Simulation summary

Task: estimate the r2SCAN result for tetragonal K2Pd2In (P4/nmm, no. 129).
Answer: volume per atom 40.1 A^3/atom

Task: estimate the vdW-DF-cx result for trigonal platinum ditelluride (P-3m1, no. 164).
Answer: volume per atom 24.5 A^3/atom
When PtTe2 (P-3m1) is measured, the volume is 24.43 Å³/atom (diffraction).